[DFT-LDA] corundum-type gallium sesquioxide, uniaxial strain ε = +1% along [0001]: computed band-gap energy = 2.75 eV [observed: unstrained Ga2O3 (α, corundum, R-3c): band gap = 5.1 eV]
[DFT (PBEsol)] red copper oxide [R-3m]: computed band-gap energy = 1.14 eV [observed: Cu2O (Pn-3m): band gap = 2.17 eV]
[GW (G0W0@PBE)] ordered Ga0.75Al0.25P0.75As0.25 [Cm], uniaxial strain ε = +1.5% along [010]: computed band-gap energy = 1.96 eV
[rSCAN] 6H-carborundum, initial space group P63mc, form 2: computed band-gap energy = 2.40 eV [observed: band gap = 3.0 eV (6H, indirect)]
[DFT-LDA] lanthanum iridium silicide LaIrSi3 [I4mm], (001) in-plane biaxial strain of -1%: computed band-gap energy = 0.00 eV [observed: unstrained LaIrSi3 (I4mm): band gap = 0 eV (a metal, no gap)]
[HSE06 hybrid DFT] magnesium tin nitride [R3m], constrained to the MgGeN2 lattice: computed band-gap energy = 1.48 eV [observed: unstrained MgSnN2 (alloy, Fm-3m): band gap = 2.3 eV]
[DFT-LDA] CdZnTeSe [R3m]: computed band-gap energy = 0.50 eV
[DFT (PBE)] manganese cadmium telluride MnCdTe2 [R3m], ferromagnetic configuration: computed band-gap energy = 0.37 eV [observed: MnCdTe2 (alloy, F-43m): band gap = 2.2 eV (293 K, optical absorption edge)]